Simulation summary

We ran OFR2 on TaNbGe (Fmmm) (+2% uniaxial strain along [001]) and found that its volume is 16.8 Å³/atom.
When AsNbO4 (Cmc21, orthorhombic) is calculated with SevenNet-l3i5 (machine-learned potential), the volume is 13.9 Å³/atom.
We ran DFT-PBEsol on TiNbIn (I4mm) and found that its volume is 18.3 Å³/atom.
We ran SevenNet-0 (machine-learned potential) on CsVN2 (Fd-3m, cubic) and found that its volume is 18.5 Å³/atom.
When Ge2Si (I41/amd) (+1% biaxial strain in the (110) plane) is calculated with MS2, the volume is 22.1 Å³/atom.
We ran hybrid DFT (HSE06) on CaReF6 (R-3, rhombohedral) (+2% equibiaxial strain in (11-20)) and found that its volume is 19.0 Å³/atom.
We ran DFT (r2SCAN) on CsRbY2O4 (P-6m2) and found that its volume is 17.8 Å³/atom.
When AgInSnS4 (I-4, tetragonal) is calculated with DFT (LDA), the volume is 23.3 Å³/atom.
When Ga4AlBN2As4 (Cm, monoclinic) is calculated with DFT (r2SCAN), the volume is 17.3 Å³/atom.
Experiment gives Au (Fm-3m) a volume of 16.88 Å³/atom (293 K, diffraction). When Au (gold) is calculated with rSCAN, the volume is 17.6 Å³/atom.
When Sb2Ge2O7 (C2/m, monoclinic) (at a pressure of 12 GPa) is calculated with DFT (r2SCAN), the volume is 11.5 Å³/atom.
When Ru5Ge (P-3m1, trigonal) is calculated with DFT (r2SCAN), the volume is 13.9 Å³/atom.
We ran r2SCAN+rVV10 on Mg4RhNi (I422, tetragonal) and found that its volume is 17.4 Å³/atom.
When AlB3P4 (Cm, monoclinic) (+1.6% equibiaxial strain in (010)) is calculated with DFT-PBEsol, the volume is 13.9 Å³/atom.
When YScAg2Ge2 (P3m1, trigonal) is calculated with AM05, the volume is 19.4 Å³/atom.
We ran r2SCAN+rVV10 on Zr3CuAu5Al3 (Imm2, orthorhombic) and found that its volume is 17.3 Å³/atom.
We ran GFN1-xTB (tight binding) on ordered Sn0.5Ge0.5 (Pmma, orthorhombic) (at a pressure of 4 GPa) and found that its volume is 26.8 Å³/atom.
We ran BEEF-vdW on V2WGe2Si4 (C222, orthorhombic) and found that its volume is 13.7 Å³/atom.
When RbKNaRhH6 (P3m1, trigonal) is calculated with rev-vdW-DF2, the volume is 16.9 Å³/atom.
When InGa2P3 (I-4m2, tetragonal) (-2.4% equibiaxial strain in (001)) is calculated with PET-OMat-S (machine-learned potential), the volume is 22.0 Å³/atom.
When ZrScRh10 (C2/m, monoclinic) (-2.25% [100] uniaxial strain) is calculated with DFT (LDA), the volume is 14.0 Å³/atom.
When CsTlCu2Cl4 (I222, orthorhombic) is calculated with DFT-PBEsol, the volume is 29.6 Å³/atom.
We ran SOGGA on YScNi4Ga2 (P-6m2) and found that its volume is 14.8 Å³/atom.
When RbNaZnO2 (C2/m, monoclinic) is calculated with DFT (r2SCAN), the volume is 15.7 Å³/atom.
When Ta2Cu (I4/mcm, tetragonal) is calculated with optB86b-vdW, the volume is 15.9 Å³/atom.
We ran DFT-PBEsol on CdAl4N4Te (R3m, rhombohedral) and found that its volume is 14.2 Å³/atom.
In experiments on SrCaGe (Pnma), the volume is 30.77 Å³/atom (diffraction). We ran DFT (r2SCAN) on SrCaGe (F-43m, cubic) and found that its volume is 34.1 Å³/atom.
When unstrained NbCo2 (Fd-3m) is measured, the volume is 12.95 Å³/atom (diffraction). We ran HSE12s on cubic Laves phase NbCo2 (+3% [111] uniaxial strain) and found that its volume is 12.5 Å³/atom.
We ran r2SCAN+D3(BJ) on VSe2 (R-3m) and found that its volume is 20.8 Å³/atom.
When OsInOCl4 (C2/m) is calculated with DFT (LDA), the volume is 19.7 Å³/atom.
When GaAsS4 (I-4) (at 1.5 GPa) is calculated with DFT (r2SCAN), the volume is 22.8 Å³/atom.
We ran HSE06+D3(BJ) on GaBr (gallium monobromide) (C2/m, monoclinic) and found that its volume is 30.9 Å³/atom.